DFT results

| Formula | Symmetry | System | observed | Method | Volume per atom [Å³/atom] |
|---|---|---|---|---|---|
| orthorhombic Cd₂SnO₄ | - | - | volume 12.51 Å³/atom (diffraction) | r2SCAN+D3(BJ)-ATM | 12.6 |
| NaLiCa₂AsP | #25 | SL with (m, n) = (1, 1) | - | GGA-PBEsol | 24.6 |